- Cu₃Mn₂ (C2/m, no. 12), +3% (001) biaxial strain: PW91 net magnetic moment 1.31 μB/atom
- ReFeAs (P-62m), on the lattice of MnFeAs: DFT (PBE) net magnetic moment 0.63 μB/atom
- MnLa₂SiO₆ (P4/mmm, no. 123): SCAN net magnetic moment 0.36 μB/atom
- FeMnBa₂O₆ (P4/mmm, no. 123), +3% (001) biaxial strain: r2SCAN meta-GGA net magnetic moment 0.70 μB/atom
- NiAs-type chromium monotelluride, -1.2% (112̄0) biaxial strain: BLYP net magnetic moment 1.60 μB/atom; vs experiment: unstrained CrTe (P63/mmc): saturation moment per atom = 1.25 μB
- TiWNi2 (P4/mmm): DFT (PBEsol) net magnetic moment 0.05 μB/atom
- PtNi (P6̄m2, no. 187), uniaxial strain ε = +2.4% along [0001]: vdW-DF-C09 net magnetic moment 0.52 μB/atom; vs experiment: unstrained Ni0.5Pt0.5 (alloy, Fm-3m): saturation moment per atom = 0.22 μB (average moment per atom)
- NiCu₂Se₃ (P6̄m2, no. 187), under 3 GPa: HSE06 hybrid DFT (remark: doubtful: the run may have ended in a false, metastable or unconverged electronic or spin state) net magnetic moment 0.25 μB/atom
- Ni3Cu (I4/mmm), +1.5% uniaxial strain along [110]: DFT (PBE) net magnetic moment 0.39 μB/atom
- PdCo (P6̄m2, no. 187), uniaxial strain ε = -2.4% along [112̄0]: DFT-LDA net magnetic moment 1.08 μB/atom; vs experiment: unstrained PdCo (alloy, Fm-3m): saturation moment per atom = 1.165 μB (magnetic induction)
- MnHfB (P6̄2m, no. 189): optB88-vdW net magnetic moment 0.48 μB/atom
- Ti₃NiLi₂O₈ (R3, no. 146): r2SCAN meta-GGA net magnetic moment 0.00 μB/atom
- MnAs (Pnma): DFT (PBEsol) net magnetic moment 0.79 μB/atom; vs experiment: MnAs (NiAs type, P63/mmc): saturation moment per atom = 1.7 μB
- ZnCo₂Cr₃O₈ (R3̄m, no. 166): r2SCAN meta-GGA net magnetic moment 0.14 μB/atom
- V₃Fe₄AgO₁₂ (C2/m, no. 12): r2SCAN meta-GGA net magnetic moment 0.10 μB/atom
- CoLa₂O₄ (I4/mmm, no. 139): r2SCAN+rVV10 net magnetic moment 0.32 μB/atom
- SnNiP₂O₈ (C2/m, no. 12): DFT-LDA net magnetic moment 0.17 μB/atom
- hcp Co (P63/mmc), +1.6% biaxial strain in the (0001) plane: DFT (PBEsol) net magnetic moment 1.61 μB/atom; vs experiment: unstrained Co (hcp, P63/mmc): saturation moment per atom = 1.7 μB
- AgCo₄ (C2, no. 5), [100], [010] shear strain component = +4.5%: DFT (PBEsol) net magnetic moment 1.29 μB/atom
- MnBeSbCl (Cm, no. 8): DFT-LDA net magnetic moment 0.00 μB/atom
- FeNi3B3 (Cc), -0.8% biaxial strain in the (001) plane: DFT (PBE) net magnetic moment 0.17 μB/atom
- bismuth ferrite (BiFeO₃) (R3m, no. 160): LDA+U net magnetic moment 1.00 μB/atom; vs experiment: BiFeO3 (perovskite): saturation moment per atom = 0.01 μB (in a saturating field, 5 K, weak ferromagnetism of canted antiferromagnet, epitaxial film, SQUID magnetometry)
- CuCo₅ (P6̄2m, no. 189), uniaxial strain ε = +1.2% along [11̄00]: DFT-LDA net magnetic moment 1.28 μB/atom
- SnCo₂O₄ (Imma, no. 74), keeping the Co₂RuO₄ lattice: DFT (PBE) (remark: doubtful) net magnetic moment 0.83 μB/atom
- InMnO2 (Pna21): PBE+U net magnetic moment 0.00 μB/atom
- Sn₂InCuO₆ (Pmm2, no. 25): DFT (PBEsol) net magnetic moment 0.02 μB/atom
- Mn₃Li₂F₈ (R3̄m, no. 166): LDA (VWN) net magnetic moment 1.15 μB/atom
- Ta₂YTiO₈ (C2, no. 5): r2SCAN meta-GGA net magnetic moment 0.08 μB/atom
- PdFe₃ (P3̄m1, no. 164): DFT (PBEsol) net magnetic moment 2.08 μB/atom
- SnRuSr₂O₆ (I4/m, no. 87), under 2.5 GPa: DFT (PBEsol) net magnetic moment 0.20 μB/atom
- WVTe₄, nanosheet, keeping the TaWTe₄ lattice: WC net magnetic moment 0.15 μB/atom
- CoAl (R-3m): r2SCAN meta-GGA net magnetic moment 0.59 μB/atom